BiGe2SbTe5 (#156) / r2SCAN meta-GGA (remark: doubtful: it includes the strain energy of another functional's geometry) / formation energy per atom: -0.1 eV per atom
wurtzite magnesium telluride, ε_biax = +0.5% in the (0001) plane / DFT (PBE) (remark: without LO-TO splitting) / top zone-centre optical mode: 251 cm^-1
titanium(IV) oxide(B), ε_biax = -1.5% in the (001) plane / GFN1-xTB (tight binding) (remark: doubtful) / direction-averaged hole mass mh (harmonic mean): 3.147 m_e; vs experiment: unstrained TiO2 (anatase, I41/amd): hole mass = 0.8 m_e
rock-salt ScN (Fm-3m) / BLYP (remark: without LO-TO splitting) / top zone-centre optical mode: 256 cm^-1; vs experiment: ScN (Fm-3m): highest zone-centre phonon = 340.7 cm⁻¹ (film, spectroscopic ellipsometry)
ordered AlSe0.75S0.25 (#156), keeping the Ga4Se3S lattice / GW (G0W0@PBE) / computed Eg^dir: 2.881 eV
NbTi2VSi4 (#47) / PET-OMAD-S (machine-learned potential) / min. optical phonon freq. at Γ (imag. as negative): -73.11 cm^-1
Pt3Ni3Ge2Si (#6) / DFT (PBEsol) / a-axis length: 6.239 Å / lattice constant b: 3.473 Å / unit-cell edge length c: 6.309 Å / density: 13.00 g cm⁻³ / average nearest-neighbor distance ⟨dNN⟩: 2.356 Å / lattice parameter β (conventional cell): 119.2 °
ordered Hf0.25Zr0.75Se2 (#121) / DFT (PBEsol) / direction-averaged hole mass mh (harmonic mean): 0.303 m_e